Computed values

rock-salt TaC in Fm-3m, +3% uniaxial strain along [111] / N12 (remark: without LO-TO splitting) / ω_max(Γ): 580 cm^-1
CoNbSi2Ti in I-4m2, at 2.5 GPa / PBEsol / lowest ω_opt(Γ) (< 0 if imaginary): 59.04 cm^-1
In2NV2 in R-3m / r2SCAN (remark: doubtful: two programs disagree under PBEsol) / c-axis resistivity–mean free path product: 26.79 10⁻¹⁶ Ω m²
L12 Pt3Sn, +1% (111) biaxial strain / rMS-RPBEl / average volume per atom: 16.2 Å3/atom; vs lab value: unstrained Pt3Sn (Pm-3m): volume = 16.00 Å³/atom (diffraction)
NbRh in Pm-3m, in the unit cell of MnRh / MACE-MPA-0 (machine-learned potential) (remark: without LO-TO splitting) / ω_max(Γ): 181 cm^-1
Cs2PbI2At2 in I4/mmm, at 1.5 GPa / PET-MAD-S 1.6 (machine-learned potential) / average volume per atom: 50.6 Å3/atom
GeK4Sb4Si in I222 / SCAN+rVV10 / average volume per atom: 36.0 Å3/atom
lanthanum yttrium oxide in P-3m1 / mBEEF / theoretical bandgap energy: 4.69 eV
ordered MoTe0.5Se1.5 in C2/m / r2SCAN+D3(BJ) / theoretical density: 7.058 g cm⁻³ / average nearest-neighbour interatomic distance: 2.557 Å / a-axis length: 27.38 Å / lattice constant b: 3.359 Å / cell length c: 5.808 Å / β (conventional cell): 101.4 °
Sc2SrTe4 in P2/m / r2SCAN / reciprocal of the direction-averaged inverse hole effective mass: 0.285 m0
HfO4Sn in Cmmm, at 7.5 GPa / PBEsol / lowest ω_opt(Γ) (< 0 if imaginary): 76.56 cm^-1 / mean κ_lat (T = 300 K): 29.39 W/(m K) / directionally averaged lattice thermal conductivity at room temperature without isotope scattering: 29.89 W/(m K)
SeTe2 in P6_3mc, uniaxially strained by +2% along [1-100] / HSE06+D3 (remark: without LO-TO splitting) / ω_max(Γ): 207 cm^-1
Cu2MnSe4Si in I-42m / HSE06 / a-axis length: 5.678 Å / cell length c: 10.98 Å / theoretical density: 4.936 g cm⁻³ / average nearest-neighbour interatomic distance: 2.365 Å / shortest Se–neighbor distance in the first coordination shell: 2.294 Å / longest Se bond length in the first coordination shell: 2.581 Å
Al6P3As2Sb in P3m1 / PET-MAD-S 1.6 (machine-learned potential) / C44: 33.55 GPa / Poisson's ratio from the Hill-averaged bulk and shear moduli: 0.264 / empirical Vickers hardness estimate: 5.967 GPa / polycrystalline longitudinal sound velocity: 6.200 km s⁻¹ / polycrystalline shear wave velocity: 3.509 km s⁻¹ / θD^el: 410.3 K
Hf5Zn in P-62m / PBEsol / C33: 197.2 GPa / C44: 51.92 GPa / Poisson's ratio from the Hill-averaged bulk and shear moduli: 0.283 / polycrystalline longitudinal sound velocity: 3.761 km s⁻¹ / polycrystalline shear wave velocity: 2.070 km s⁻¹ / θD^el: 251.8 K
InSc2Zn in Cmcm / PBEsol (remark: doubtful: the cells may differ in a second way, such as a distortion that only some of them made, so their differences needn't come from the stated change) / DOS near EF (about ±0.2 eV): 0.807 states/eV per atom
CoZnZr in Cmcm / PBEsol / DOS near EF (about ±0.2 eV): 0.588 states/eV per atom
Ge2SSn2Te3 in Pm / r2SCAN+rVV10 / average distance from Te to its 3 nearest neighbors: 2.826 Å
Nb4Ni4SiGe3 in I4mm, +1.5% uniaxial strain along [110], other dimensions held / PBEsol / DOS near EF (about ±0.4 eV): 0.728 states/eV per atom / strain energy per atom: 2.851 meV atom⁻¹ / tension-positive uniaxial stress: 4.151 GPa
AlCu2InSe4 in I-4 / M06-2X / theoretical smallest direct gap: 4.282 eV
ordered Si0.25Ge0.75O2 in P2/m / TPSSh / theoretical smallest direct gap: 3.684 eV
AlCuSn in F-43m / r2SCAN / intrinsic resistivity at 300 K: 7.6 uOhm cm
Ag3Cl6In2Li in C2 / WC / effective mass of electrons: 0.72 m0
CdCsLiSeTe in C222_1 / SOGGA / heat of formation: -0.92 eV/atom
Se6SnTaTi in P3m1, +2% (10-10) biaxial strain / HSE06+D3(BJ) / theoretical bandgap energy: 0.00 eV
ordered AlSb0.75As0.25 in P-43m / PBEsol / reciprocal of the direction-averaged inverse hole effective mass: 0.177 m0 / GH: 31.04 GPa / polycrystalline Young's modulus (Hill): 78.90 GPa / maximum zone-centre vibrational frequency of the computational cell: 348.5 cm^-1 / ΔH_mix relative to AlAs (F-43m) and AlSb (F-43m): 22.66 meV atom⁻¹ / Poisson's ratio from the Hill-averaged bulk and shear moduli: 0.271
AsGdNi in P6_3/mmc / HSE06 / DOS near EF (about ±0.2 eV): 0.257 states/eV per atom / spin polarization near EF: 69.72 % / maximum spin magnetic moment on a single atom: 7.098 μ_B
BaMgSe2 in R3m / PBEsol / K0: 49 GPa
AgAuTi6 in Pm-3 / PBEsol / polycrystalline longitudinal sound velocity: 5.556 km s⁻¹ / polycrystalline shear wave velocity: 3.026 km s⁻¹ / θD^el: 397.7 K
Zn2Hg2SeTe3 in Pmm2 / HSE06 / heat of formation: -0.46 eV/atom
Al2GaN4Sc in P3m1, uniaxially strained by -1% along [0001] / SCAN / theoretical bandgap energy: 3.30 eV
wurtzite beryllium sulfide, at 1.5 GPa / HSE06 / theoretical smallest direct gap: 6.279 eV